compound; space group; case; method; remark; result; measured
CdHgZnTe3; Cm; Cm order with 57% unlike pairs; PET-OMat-S (machine-learned potential); -; volume 34.1 Å³ per atom; -
KLaHfZrO6; F-43m; -; PBEsol; doubtful; me* 2.35 m_e; -
Ag3Al; Fm-3m, #225; -; EAM (force field); -; volume 17.7 Å³ per atom; -
CoAgCu2; R-3m, #166; -; PET-OMat-S (machine-learned potential); -; bulk modulus B 132 GPa; -
Ga3PAs2; P3m1; -1.5% biaxial strain in the (0001) plane; GFN1-xTB (tight binding); -; "energy relative to the unstrained structure 4.464 meV per atom; mean biaxial stress (tension positive) -2.089 GPa"; -
In8TeSSe6; R3m, #160; -3% biaxial strain in the (0001) plane; PBEsol+D3(BJ); -; hole effective mass mh* harmonically averaged over directions 0.223 m_e; -
TaNb3O8; C2/m, #12; +2% uniaxial strain along [100]; MACE-MPA-0 (machine-learned potential); -; volume 12.2 Å³ per atom; -
TiTaNbC3; P3m1, #156; -; PBE; -; average DOS within approximately ±0.4 eV of the Fermi level 0.330 states/eV per atom; -
La4Pd3O10; I4/mmm, #139; -; SevenNet-l3i5 (machine-learned potential); -; volume 14.0 Å³ per atom; -
HgS; P63mc, #186; +1.5% biaxial strain in the (0001) plane; PET-MAD-S 1.6 (machine-learned potential); -; lowest ω_opt(Γ) (< 0 if imaginary) 18.81 cm-1; -
BaAu5; P6/mmm, #191; -; r2SCAN+D3(BJ); -; average DOS within approximately ±0.2 eV of the Fermi level 0.470 states/eV per atom; -
γ′-Fe4N; Pm-3m; spins ferromagnetic; rSCAN; -; "average DOS within approximately ±0.4 eV of the Fermi level 0.687 states/eV per atom; spin polarization P close to the Fermi level -73.95 %; maximum atom-resolved spin moment 3.042 μB"; Fe4N (Pm-3m): ordered moment = 3 μB (for Fe, corner site, approximate)
CdCl2; Pnnm, #58; -; LDA; -; theoretical E_gap 2.63 eV; CdCl2 (R-3m): band gap = 6.4 eV (single crystal, near-normal-incidence reflectance)
hcp Y; P63/mmc; -; RPBE; -; "bulk resistivity × MFP, basal plane 15.22 10⁻¹⁶ Ω m²; ρλ figure of merit for c-axis transport 6.341 10⁻¹⁶ Ω m²"; -
ScInAl2N4; Pm, #6; -; PBE; doubtful; hole effective mass mh* harmonically averaged over directions 0.726 m_e; -
SbScSe2Te; R3m, #160; -; PET-OMAD-S+D3(BJ) (machine-learned potential); without LO-TO splitting; highest-frequency Γ mode without LO–TO splitting 265 cm-1; -